* SnGeS2Te2, sheet: PBE+D3(BJ) (remark: doubtful) work function 5.0 eV
* ordered Zr0.5Ti0.5O2 (P21, #4), (001) surface plane, 10.3 Å thick film: revTPSS calculated band gap 2.8 eV [measured: bulk Zr0.5Ti0.5O2 (alloy, Pbcn): band gap = 3.65 eV (diffuse reflectance at room temperature)]
* ordered CsBr0.5I0.5 (P4/mmm, #123), (110) surface plane, 15.5 Å thick film: HSE06@PBE ionization potential 5.8 eV
* magnesium hafnium tantalum oxide MgHfTa2O8 (P2, #3), neutral Ta vacancy (site 1 of 2), 24-atom simulation cell: DFT-PBE mean outward shift of the defect site's first shell of neighbours 0.219 Å, largest shift of a host atom 0.361 Å
* ordered Cd0.5Hg0.5Se (P3m1, #156), (11-20) surface plane, 8.7 Å thick film: DFT (LDA) ionization potential 5.8 eV
* ordered SnSe1.5S0.5, 2D sheet: DFT-PBE calculated band gap 0.8 eV
* niobium oxide NbO2 (I41/a, #88): DFT (r2SCAN) calculated widest gap near the Fermi level 1.746 eV, calculated gap between filled and empty levels 0.438 eV [measured: NbO2 (distorted rutile (low-temperature tetragonal), I41/a): band gap = 0.57 eV (film, 20 nm, FTIR reflectance and transmittance)]
* α-cristobalite SiO2 (P41212), (100) surface, 7.6 Å film: GLLB-SC calculated smallest direct gap 9.860 eV [measured: bulk SiO2 (P42/mnm): optical gap = 8.75 eV (single crystal, 290 K, optical absorption threshold)]
* LiPt2 (Fd-3m), Mg substituting for Li, 1 in 8: DFT-PBE density of states within about 0.4 eV of the Fermi level 0.365 states/eV per atom
* SnGeSb2Se5 (Cm): DFT-PBE mean distance from Se to its 4 nearest neighbours 2.891 Å
* tantalum molybdenum sulfide TaMoS4, 2D sheet: DFT-PBEsol density of states within about 0.4 eV of the Fermi level 0.430 states/eV per atom
* lithium indium oxide LiInO2 (P4/nmm, #129), neutral Li-on-In antisite, biaxially strained by +1.5% in the (001) plane (ordered-cell indices), supercell of 32 atoms: PBE+D3(BJ) (remark: doubtful) calculated widest gap near the Fermi level 1.586 eV [measured: undoped LiInO2 (tetragonal, I41/amd): band gap = 4.0 eV (powder, UV-vis diffuse reflectance)]
* zirconium selenide ZrSe3 (P21/m, #11), 2D sheet, 2 layers thick: r²SCAN+rVV10 electron affinity 5.4 eV
* VSiC2 (R3m, #160), (11-20) surface plane, 4.6 Å thick film: DFT-PBE work function 4.6 eV
* zinc-blende ZnSe (F-43m), (110) surface, 12.0 Å film: DFT-PBE surface energy 0.4 J/m² [measured: surface energy = 0.6 J/m² ((110) face, fracture energy, fracture experiments)]
* CdHgSSe (P3m1, #156): PET-OMAD-S (machine-learned potential) bulk modulus 53 GPa